First-principles data

Compound & Symmetry & Method & Average volume per atom [Å^3/atom] & measured \\
\hline
Cr12Ga2Sn & I4/m & r²SCAN & 12 & - \\
In2Te5 & C2/m & rev-vdW-DF2 & 34 & In2Te5 (C2/c): volume = 35.19 Å³/atom (diffraction) \\